B2 BeRh
functional: DFT (PBE)
net spin moment: 0.00 μB per atom

Chevrel-phase Mo6SrS8
functional: r2SCAN meta-GGA
average volume per atom: 19.4 A^3/atom
expt.: volume 18.84 Å³/atom (diffraction)

ReOsO6 in Fm-3m, #225
functional: r2SCAN meta-GGA
formation energy from the elements: -1.42 eV per atom

RbCsO in C2/m, #12
functional: vdW-DF-cx
formation energy from the elements: -1.08 eV per atom

alpha-NaOH in Cmcm
functional: r2SCAN+rVV10
calculated smallest direct bandgap minus fundamental bandgap of an isolated layer: 0.00 eV
monolayer ionization potential: 4.37 eV
vacuum level difference across the freestanding monolayer: 0.00 eV
calculated band gap increase from bulk to freestanding monolayer: -0.28 eV
net magnetic moment per unit area of a freestanding monolayer: 0 μB per nm²

KBiS2 in R-3m
functional: HSE06+D3
formation energy from the elements: -0.93 eV per atom

ScMn2LiO4 in Cmmm, #65
functional: r2SCAN+U
net spin moment: 0.00 μB per atom

VLiSiO5 in P2_1/m, #11
functional: r2SCAN+U
formation energy from the elements: -2.64 eV per atom

Bi2SnCs2 in Ibam, #72
functional: HSE06 hybrid DFT
net spin moment: 0.00 μB per atom

Y2CaTe4 in P-3m1, #164, spin-restricted
functional: r2SCAN+rVV10
calculated bandgap: 1.36 eV

CrNbB4 in Cmmm, #65
functional: r2SCAN meta-GGA
compression modulus: 271 GPa

bismuth fluoride in P6_3/m, #176
functional: r2SCAN meta-GGA
calculated density: 7.30 g cm⁻³
cohesive energy of the solid: 3.82 eV per atom
expt.: BiF3 (cubic D03 type, Fm-3m): density 8.73 g/cm³; BiF3 (phase not stated): cohesive energy 3.47 eV per atom (heats of formation)

AuRbF2 in I4/mcm, #140
functional: r2SCAN meta-GGA
calculated density: 6.61 g cm⁻³
E_compound − E_competing phases: 116 meV atom⁻¹
cohesive energy of the solid: 3.30 eV per atom

double perovskite cesium silver indium bromide
functional: HSE06 hybrid DFT
calculated smallest valence-to-conduction band separation at the same k-point: 1.34 eV
expt.: optical gap 2.36 eV (powder, diffuse reflectance)

CoLa3O in P-3m1, #164
functional: r2SCAN meta-GGA
net spin moment: 0.25 μB per atom

IrRbO2 in R-3m, #166
functional: mBJ
calculated Eg^dir − Eg (mBJ): 0.34 eV